Calculated properties

PBE run on Pt2PAsSe6 [Cm], at the lattice parameters of Ni2PAsSe6 finished: calculated E_g = 0.00 eV
PBE+D3(BJ) run on HfTiS2Se2 [P3m1], at the lattice parameters of HfZrS2Se2 finished: average nearest-neighbor distance ⟨d_NN⟩ = 2.550 Å, mean distance d_avg of the 6 nearest atoms from the Ti site = 2.538 Å
PW91 run on tetragonal ZrOS [P4/nmm], uniaxial [110] strain of +3% finished: reciprocal of the direction-averaged inverse hole effective mass = 0.501 m_e
rev-vdW-DF2 run on MgZnO2 [R-3m] finished: calculated E_g = 1.38 eV [lab value: MgZnO2 (alloy, P63mc): band gap 4.5 eV (film)]
GFN1-xTB (tight binding) run on stage-2 LiC12, uniaxial [1-100] strain of -1.2% finished: V/N = 8.4 Å³/atom
PBE run on Na2MnZnSb2 [P-4m2] finished: V/N = 24.5 Å³/atom
vdW-DF-cx run on trigonal Te [P3121] finished: bulk modulus B_0 = 37 GPa [lab value: bulk modulus 23 GPa (measurement temperature between 1 and 300 K)]
LDA run on InB3N4 [Pmm2] (remark: doubtful: it includes the strain energy of another functional's geometry) finished: ΔE_f = -0.33 eV/atom
PBEsol run on Sc5InN6 [P4/mmm] finished: cell parameter a = 3.181 Å, c lattice constant = 13.57 Å, ρ_calc = 5.123 g/cm^3, average nearest-neighbor distance ⟨d_NN⟩ = 2.224 Å
PBEsol run on Hf2GeSiO8 [Cmm2] (remark: without LO-TO splitting) finished: maximum zone-center phonon frequency (no LO-TO splitting) = 835 cm^-1
HSE06@PBE run on CdI2, sheet finished: calculated minimum direct energy gap = 3.566 eV
PBEsol run on SrAl2ZrO6 [R32] (remark: doubtful) finished: electron band mass = 1.40 m_e
r²SCAN run on Ba2SrHfTi2O9 [Cmmm] finished: largest Sr–ligand distance in the first coordination shell = 2.848 Å
PW91 run on SiSn [P3m1] finished: polycrystalline shear modulus in the Voigt-Reuss-Hill approximation = 37.32 GPa, Young's modulus (Voigt–Reuss–Hill average) = 91.67 GPa, elastic stiffness c11 = 111.6 GPa, elastic stiffness c12 = 32.63 GPa, elastic stiffness c13 = 24.95 GPa
r²SCAN run on MgFeCo4O8 [I-4m2] finished: highest spin moment of any atom = 3.630 μB
r²SCAN run on Pb2ZrTiO6 [Cm] finished: polycrystalline shear modulus in the Voigt-Reuss-Hill approximation = 39.98 GPa, Young's modulus (Voigt–Reuss–Hill average) = 107.7 GPa, VRH Poisson's ratio = 0.346, polycrystalline longitudinal sound velocity = 4.669 km s⁻¹, speed of sound (shear waves, polycrystal) = 2.263 km s⁻¹ [lab value: PbZr0.5Ti0.5O3 (alloy): shear modulus 30 GPa (ceramic, sample possibly porous)]
PET-OMat-S (machine-learned potential) run on ScGa2PO7 [Cm], uniaxial [010] strain of -1.5% finished: ΔE vs. the undeformed cell = 0.988 meV per atom, σ (uniaxial, tension positive) = -1.701 GPa
revPBE run on LuVAg [Fmm2] (remark: doubtful: it includes the strain energy of another functional's geometry) finished: ΔE_f = 0.17 eV/atom
PBEsol run on WMo2Si6 [C222], under biaxial strain of -1% in the (010) plane finished: cell parameter a = 4.534 Å, b lattice parameter = 7.966 Å, c lattice constant = 6.515 Å, ρ_calc = 7.681 g/cm^3, average nearest-neighbor distance ⟨d_NN⟩ = 2.534 Å, shortest Si–X distance (X in the first shell) = 2.527 Å
LDA run on HfZr2S6 [P-3m1] finished: V/N = 18.0 Å³/atom
LDA run on cubic perovskite SrTiO3 finished: calculated E_g = 1.67 eV [lab value: band gap 3.2 eV (cubic perovskite)]
PBE run on NaLiGe2 [C2] finished: density of states N(E) averaged over approximately E_F ± 0.4 eV = 0.330 states/eV per atom
PET-OMAD-S (machine-learned potential) run on Ba2ScVN4 [P4mm] finished: bulk modulus B_0 = 103 GPa
PBEsol run on ScZnAlC2 [P-4m2], at 12 gigapascals finished: cell parameter a = 3.562 Å, c lattice constant = 4.798 Å, ρ_calc = 4.401 g/cm^3, average nearest-neighbor distance ⟨d_NN⟩ = 2.146 Å, shortest Al–X distance (X in the first shell) = 2.140 Å, largest Al–ligand distance in the first coordination shell = 2.399 Å
PBE run on Ni4GeSi3 [Pm], under biaxial strain of -1.2% in the (010) plane finished: V/N = 12.5 Å³/atom
rev-vdW-DF2 run on NbW3Se8 [P-6m2] finished: ρ_calc = 8.446 g/cm^3, average nearest-neighbor distance ⟨d_NN⟩ = 2.561 Å, cell parameter a = 3.338 Å, c lattice constant = 26.00 Å, mean distance d_avg of the 3 nearest atoms from the Se site = 2.561 Å
PBEsol run on CsCu2I3 [Cmcm] finished: calculated E_g = 2.15 eV
PBE+D3(BJ) run on ZrMo3S8 [P-6m2] finished: density of states N(E) averaged over approximately E_F ± 0.4 eV = 0.128 states/eV per atom
rSCAN run on In5Bi3 [I4/mcm] finished: density of states N(E) averaged over approximately E_F ± 0.4 eV = 0.478 states/eV per atom
r²SCAN+rVV10 run on Sn2Si6C7Ge [P3m1], +2.4% biaxial strain in the (0001) plane, other dimensions held finished: density of states N(E) averaged over approximately E_F ± 0.4 eV = 0.085 states/eV per atom
PET-MAD-S 1.6 (machine-learned potential) run on CsLuF4 [R-3m], on the lattice of RbLuF4 finished: polycrystalline shear modulus in the Voigt-Reuss-Hill approximation = 25.29 GPa, Young's modulus (Voigt–Reuss–Hill average) = 68.94 GPa, elastic stiffness c11 = 105.2 GPa, elastic stiffness c12 = 71.98 GPa, elastic stiffness c13 = 65.76 GPa, elastic stiffness c33 = 142.2 GPa
PBE run on Nb3SnS8 [P-4m2] finished: ΔE_f = -0.52 eV/atom